Computed values

monoclinic Zn2SnSiN4 (Pc) / HSE06 / volume 11.8 Å³ per atom
C40 TiSi2 (P6_222) / PBEsol / volume 13.8 Å³ per atom; vs expt.: TiSi2 (Fddd): volume 14.14 Å³/atom (diffraction)
Mo6Re (C2/m) / r²SCAN / volume 15.5 Å³ per atom
cubic ZrGe (Fm-3m), without spin polarization / r²SCAN / volume 20.5 Å³ per atom
orthorhombic Sc2CuS (Cmcm) / r²SCAN+rVV10 / volume 17.6 Å³ per atom
orthorhombic CoRu2Si3 (P2_12_12_1) / r²SCAN / volume 12.4 Å³ per atom
tetragonal Cs2SiTe3 (P4_2/m) / r²SCAN+rVV10 / volume 46.6 Å³ per atom
monoclinic Zr9N10 (C2/m), without spin polarization / r²SCAN / volume 13.7 Å³ per atom
tetragonal Co15Ga17 (I4/mmm) / r²SCAN / volume 11.9 Å³ per atom
HfRu2Ta3O12 (Cmm2) / r²SCAN / volume 11.6 Å³ per atom
π-LuBO3 / HSE06 / volume 10.5 Å³ per atom; vs expt.: LuBO3 (R-3c): volume 11.31 Å³/atom (diffraction)
trigonal SnTe2 (P-3m1) / r²SCAN / volume 34.3 Å³ per atom
cubic YIn3O6 (Ia-3) / HSE06 / volume 13.5 Å³ per atom
orthorhombic CuAu (Pmma) / r²SCAN / volume 14.5 Å³ per atom; vs expt.: CuAu (P4/mmm): volume 14.39 Å³/atom (diffraction)
cubic Pb3WN4 (I-43m) / HSE06 / volume 17.4 Å³ per atom
monoclinic LiSr7GdMg7O16 (Pm) / r²SCAN / volume 13.1 Å³ per atom